Ta2Pd intermetallic (space group P4/nmm, No. 129) by r2SCAN → density of states within about 0.2 eV of the Fermi energy 0.784 states/eV per atom
Zr2ZnAl intermetallic (space group Pmmm, No. 47) by r2SCAN → formation energy per atom -0.39 eV atom⁻¹
AlB4N3P2 (space group R3m, No. 160), -3% biaxial strain in the (0001) plane, other dimensions held by r2SCAN → strain-induced change in total energy 31.60 meV per atom, mean in-plane stress σ∥ (positive = tensile) -19.32 GPa
Ba2Fe2Rh2As3P (space group C2, No. 5) by PBEsol → B0 89 GPa
SrAgAl6 (space group P4/mmm) by PET-OMat-S (machine-learned potential) (remark: without LO-TO splitting) → highest optical phonon frequency at Γ 364 cm⁻¹
CuAlS2 (copper aluminium disulphide) (space group P63/mmc, No. 194), +2.4% uniaxial strain along [11-20] by r2SCAN+D3(BJ)-ATM → wavenumber of the lowest-lying optical phonon at the Brillouin zone centre (negative if imaginary) 22.77 cm⁻¹, mean high-frequency relative permittivity 6.240, directionally averaged long-wavelength refractive index 2.498 [experiment: unstrained CuAlS2 (chalcopyrite, I-42d): refractive index 2.4]
In3Ga3As4Sb2 (space group P3m1, No. 156) by HSE06 (remark: doubtful: it includes the strain energy of another functional's geometry) → formation energy per atom -0.30 eV atom⁻¹
Ti2Ga intermetallic (space group Immm, No. 71) by r2SCAN → formation energy per atom -0.40 eV atom⁻¹ [experiment: Ti2Ga (P63/mmc): formation enthalpy -117 kJ/mol, or -0.4042 eV/atom (powder, 298 K, direct synthesis calorimetry)]
Cd2HgZnSe4 (space group Pmm2) by MACE-MPA-0 (machine-learned potential) → polycrystalline shear modulus in the Voigt-Reuss-Hill approximation 14.91 GPa, Young's modulus (Voigt–Reuss–Hill average) 40.07 GPa, νH 0.343, vL (polycrystal) 3.270 km/s, vt (polycrystal) 1.597 km/s, elastic Debye temperature θD 174.6 K
vanadium platinum germanide VPtGe (space group P21/m, No. 11), +4.5% biaxial strain in the (100) plane by PBEsol → volume per atom 14.8 Å^3/atom
HfAgNiAl intermetallic (space group P63mc, No. 186), on the lattice of HfPdNiAl by PBEsol → phonon contribution to the basal-plane electrical resistivity at 300 K 26.60 μΩ·cm, phonon-limited resistivity along the c axis at 300 K 63.79 μΩ·cm, electron-phonon coupling constant λ 0.338, electron mean free path at 300 K 5.141 nm
RuNO2F6 (space group Cmmm, No. 65), at 6 GPa by M06-2X → magnetic moment 0.30 μ_B/atom